crystal & space group & case & functional & remark & result & experiment \\
\hline
TaAlCaSrO$_{6}$ & F-43m & - & DFT-PBEsol & - & mean electron mass 0.75 electron masses & - \\
CdLi$_{2}$I$_{4}$ & P-42m & +2.4% biaxial strain parallel to (001) & DFT-PBEsol & - & static permittivity 5.9 & - \\
PbCaCl$_{4}$ & P4/mmm & - & DFT-PBEsol & - & bulk modulus 43 GPa & - \\
Ti$_{2}$CuAs$_{3}$ & P-4m2 & constrained to the CuHf$_{2}$As$_{3}$ lattice & DFT-HSE06 & - & density of states within about 0.2 eV of the Fermi level 0.319 states/eV per atom & - \\
MoW$_{5}$Si$_{2}$ & P-4m2 & - & DFT-r2SCAN & - & volume 14.8 Å³ per atom & - \\
wurtzite gallium nitride & P6$_{3}$mc & -2% biaxial strain parallel to (10-10) & DFT-r2SCAN & - & lattice constant c 5.090 Å; density 6.247 g/cm³; mean distance to the nearest neighbour 1.932 Å; shortest distance from Ga to its first shell of neighbours 1.932 Å; longest distance from Ga to its first shell of neighbours 1.940 Å; strain normal to the (10-10) plane 1.341 % & GaN (wurtzite, P63mc): a = 3.189, c = 5.186 Å (single crystal, 5e+19 carriers per cm³, 298 K, high-pressure grown platelets); unstrained GaN (P63mc): density 6.09 g/cm³ (298 K) \\
Al2Se2ClBr & Cm & - & BLYP+D3 & - & lowest optical phonon at the zone centre (negative if imaginary) 37.25 cm⁻¹ & - \\
CdCu$_{2}$GeSe$_{2}$Te$_{2}$ & C2 & - & SevenNet-l3i5 (machine-learned potential) & - & shear modulus (Hill average) 17.03 GPa; Young's modulus (Hill average) 46.12 GPa; Poisson's ratio (Hill average) 0.354; longitudinal speed of sound in a polycrystal 3.642 km/s; transverse speed of sound in a polycrystal 1.732 km/s; elastic Debye temperature 194.5 K & - \\
Sc$_{4}$AsTe$_{3}$ & Cmmm & - & DFT-r2SCAN & without LO-TO splitting & top optical phonon 248 cm⁻¹ & - \\
rhombohedral Al$_4$BiAsSb$_2$ & R3m & - & DFT-r2SCAN & - & hole mass (harmonic mean over directions) 0.156 m_e & - \\
Sb$_{2}$Te & P4/nmm & - & r2SCAN+rVV10 & doubtful: it includes the strain energy of another functional's geometry & energy of formation 0.19 eV per atom & - \\
Ni2AuGa & P4/mmm & -1.2% biaxial strain in the (001) plane & WC & - & density of states within about 0.2 eV of the Fermi level 0.483 states/eV per atom; mean Fermi velocity 1.985 10⁵ m/s; energy relative to the unstrained cell 2.487 meV/atom; mean in-plane stress, positive in tension -2.451 GPa & - \\
Ca$_{2}$SrO$_{3}$ & Immm & - & DFT-PBEsol & - & energy of formation -2.77 eV per atom & - \\
HfYB$_{4}$ & P6/mmm & - & HSE12 & - & lowest optical phonon at the zone centre (negative if imaginary) 176.2 cm⁻¹ & - \\
ZrTaSi & I4/mmm & +4.5% shear strain between [001] and [100] & PET-MAD-S 1.6 (machine-learned potential) & without LO-TO splitting & top optical phonon 331 cm⁻¹ & - \\
ZnSiPAs & I2$_{1}$2$_{1}$2$_{1}$ & - & vdW-DF-cx & doubtful: it includes the strain energy of another functional's geometry & energy of formation -0.21 eV per atom & - \\
YLuO$_{3}$ & P2/m & - & GAM & - & volume 13.8 Å³ per atom & - \\
InBa$_{2}$AsO$_{6}$ & Fm-3m & - & DFT-r2SCAN & doubtful & hole mass (harmonic mean over directions) 1.189 m_e & - \\
Ga$_{4}$P$_{2}$AsSb & P-4m2 & - & DFT-PBEsol & - & elastic constant C13 50.10 GPa; elastic constant C33 111.7 GPa; elastic constant C44 52.62 GPa; Poisson's ratio (Hill average) 0.247; Vickers hardness (empirical estimate) 6.512 GPa; longitudinal speed of sound in a polycrystal 5.107 km/s & - \\
AlZnIr$_{2}$ & I4/mmm & - & MS-B86bl & - & density of states within about 0.4 eV of the Fermi level 0.333 states/eV per atom & - \\
VMoP & P-62m & - & DFT-PBEsol & - & density 7.615 g/cm³; mean distance to the nearest neighbour 2.422 Å; lattice constant a 6.497 Å; lattice constant c 3.183 Å; mean distance from the Mo site to its 11 nearest neighbours 2.668 Å & - \\
beryllium selenide (BeSe) & P-3m1 & - & PBEsol on HSE06 bands + SOC & doubtful & electron mobility at 300 K (mean over directions) 143.7 cm²/(V s); electron mobility at 300 K (in the basal plane) 197.0 cm²/(V s); electron mobility at 300 K (along c) 37.15 cm²/(V s) & - \\
BiLa$_{2}$O$_{2}$ & I4/mmm & +1.6% biaxial strain parallel to (001) & DFT-r2SCAN & - & lowest optical phonon at the zone centre (negative if imaginary) 55.97 cm⁻¹ & - \\
LuAs2O4Cl & No. 123 & - & WC & - & calculated band gap 0.44 eV & - \\
Rb2PtS2 & Immm & on the lattice of K2PtS2 & DFT-PBEsol & - & static permittivity 8.2 & - \\
In$_{2}$Zn$_{2}$CaBa & P-3m1 & - & DFT-PBEsol & - & energy of formation -0.39 eV per atom & - \\
CdCu2SiSe4 & I-42m & - & DFT-HSE06 & - & volume 22.7 Å³ per atom & - \\
CuSbAs$_{2}$ & I-42d & - & vdW-DF3-opt1 & - & density of states within about 0.2 eV of the Fermi level 0.153 states/eV per atom & - \\
YAuP2 & I-4m2 & - & DFT-HSE06 & - & calculated band gap 0.00 eV & - \\
CsCdTlF4 & I4mm & - & r2SCAN+D3(BJ) & without LO-TO splitting & top optical phonon 422 cm⁻¹ & - \\
reidite (ZrSiO4) & I41/a & +1.6% biaxial strain in the (001) plane & DFT-HSE06 & without LO-TO splitting & top optical phonon 866 cm⁻¹ & unstrained ZrSiO4 (I41/a): highest zone-centre phonon 887 cm⁻¹ (298 K, Raman) \\
CoCuP & P4/nmm & - & PET-OMat-S (machine-learned potential) & doubtful: the cell is unstable against strain in DFT & bulk modulus 156 GPa & - \\